First-principles data

When orthorhombic VTaRh₂O₈ [#44] is calculated with HSE06, the calculated least direct gap is 1.57 eV.

We ran HSE06+D3 on tetragonal ScMgCu₂Ba₄O₅Te₂F [#129] and found that its calculated least direct gap is 2.10 eV, its calculated band gap with spin-orbit coupling is 1.86 eV, its density is 6.34 g/cm³ and its energy above competing phases is 40 meV/atom.

We ran r2SCAN+D4 on monoclinic SiTeS [#14] and found that its calculated least direct gap is 2.11 eV.

When NaTaMoO6 [C2/c] is calculated with HSE06, the calculated least direct gap is 3.51 eV, the calculated band gap with spin-orbit coupling is 3.49 eV, the density is 5.12 g/cm³ and the energy above competing phases is 19 meV/atom.

When rhombohedral V₂SnI₆ [#160] is calculated with HSE06, the calculated least direct gap is 2.75 eV.

We ran HSE06 on rhombohedral RbH₃N₄O₁₂ [#146] and found that its calculated least direct gap is 5.37 eV and its calculated band gap with spin-orbit coupling is 5.37 eV.

When cubic AlNiTa [#216] is calculated with HSE06, the calculated least direct gap is 0.21 eV.

When cubic InTlCl₂ [#198] is calculated with HSE06, the calculated least direct gap is 2.20 eV.

We ran r²SCAN on monoclinic Cu₃PSe₂S₂ [#7] and found that its calculated least direct gap is 0.89 eV.

When monoclinic Cu₂Si₃O₇ [#11] is calculated with r2SCAN+U+rVV10, the calculated least direct gap is 2.68 eV.

Measurements on Cu8SiS6 (Pmn21) find a density of 5.15 g/cm³ (orthorhombic, calculated from X-ray cell). Measurements on Cu8SiS6 (phase matching PDF 00-039-1198, Pmn21) find a band gap of 1.84 eV (film, photoluminescence). When orthorhombic Cu₈SiS₆ [#31] is calculated with HSE06, the calculated least direct gap is 1.89 eV, the density is 5.10 g/cm³ and the energy above competing phases is 5 meV/atom.

We ran r2SCANh on cubic TiAuCu₃Te₄ [#215] and found that its calculated least direct gap is 1.41 eV, its calculated band gap with spin-orbit coupling is 1.40 eV and its density is 6.91 g/cm³.